OFR2 gives hexagonal TiB$_{2}$ a calculated band-gap energy of 0.00 eV. Measurements on it find a band gap of 0 eV (a metal, no gap).

HSE06 predicts that YTlTe$_{2}$ (No. 166) has a calculated band-gap energy of 1.17 eV.

DD-r²SCANH predicts that ordered Mg$_{0.75}$Zn$_{0.25}$O (No. 215) has a calculated band-gap energy of 5.96 eV.

PBE0-1/3 gives In3YSb2Se6 (Cm) a calculated band-gap energy of 2.34 eV.

HISS+SOC gives Al4NP2As (Pmm2) (+1% uniaxial strain along [001]) a calculated band-gap energy of 1.80 eV.

PBEsol predicts that scheelite LaNbO$_{4}$ has a calculated band-gap energy of 4.14 eV. Experimentally, LaNbO4 (monoclinic fergusonite, C2/c) has a band gap of 4.35 eV (powder, UV-vis diffuse reflectance).

HSE06+D3 predicts that AuS (No. 12) (-0.75% biaxial strain in the (100) plane) has a calculated band-gap energy of 1.33 eV.

HISS+SOC gives KB$_{3}$S$_{5}$ (No. 1) a calculated band-gap energy of 4.09 eV.

HSE06 gives AuAlS$_{2}$ (No. 166) a calculated band-gap energy of 2.48 eV.

r2SCAN predicts that RbAuI2 (P63/mmc) has a calculated band-gap energy of 3.50 eV.

HSE06 gives Ba2MgF6 (I4/mmm) a calculated band-gap energy of 9.02 eV.

GW (G0W0 from HSE06) gives vacancy-ordered double perovskite Rb$_{2}$SnCl$_{6}$ (No. 225) (-2% uniaxial strain along [001]) a calculated band-gap energy of 5.61 eV. In experiments on unstrained Rb2SnCl6 (Fm-3m), the optical gap is 4.42 eV (powder, diffuse reflectance).

HSE06 gives InGa$_{4}$BAs$_{6}$ (No. 156) (on the lattice of InGa4BP6) a calculated band-gap energy of 0.29 eV.

TASK predicts that S (P3221) (-0.75% uniaxial strain along [0001]) has a calculated band-gap energy of 3.12 eV. As measured, unstrained S (Fddd) has a band gap of 2.6 eV (300 K).

HSE12 gives ordered Ba$_{0.5}$Sr$_{0.5}$Au$_{2}$ (No. 191) a calculated band-gap energy of 0.00 eV.

HSE06 gives BaYAgSe$_{3}$ (No. 63) (on the lattice of BaYAgTe3) a calculated band-gap energy of 2.37 eV.

HSE06 predicts that ScAlO$_{3}$ (No. 11) has a calculated band-gap energy of 6.73 eV.

r2SCAN gives Pb$_{3}$SnO$_{6}$ (No. 148) (+1% uniaxial strain along [11-20]) a calculated band-gap energy of 1.12 eV.

LDA predicts that ordered Ga$_{0.2}$In$_{0.8}$As (No. 8) has a calculated band-gap energy of 0.00 eV. Experimentally, Ga0.2In0.8As (alloy, F-43m) has a band gap of 0.51 eV (film, 300 K, direct; epitaxial single crystal on (100) GaAs, n = 1e17-1e18 cm-3, electroreflectance).

HSE06 gives LuInW$_{2}$O$_{8}$ (No. 164) (on the lattice of ScInW2O8) a calculated band-gap energy of 4.94 eV.

BEEF-vdW gives Ta$_{3}$Cu$_{2}$ (No. 139) a calculated band-gap energy of 0.00 eV.

HSE06 predicts that Mg$_{3}$NiO$_{4}$ (No. 221) (-3% uniaxial strain along [110]) has a calculated band-gap energy of 4.98 eV.

CAM-B3LYP gives CaVZnF$_{6}$ (No. 149) a calculated band-gap energy of 6.25 eV.

BLYP predicts that NaYO$_{2}$ (No. 194) (-2% uniaxial strain along [11-20]) has a calculated band-gap energy of 3.95 eV.